{"formula": "RbCl(110) slab", "sg": "Pm3̄m, #221", "case": "8.2 Å thin film", "xc": "PBEsol+D3", "electron affinity [eV]": 0.47, "measured": "RbCl (Fm-3m): electron affinity 0.5 eV (film, photoelectric yield with synchrotron radiation)"}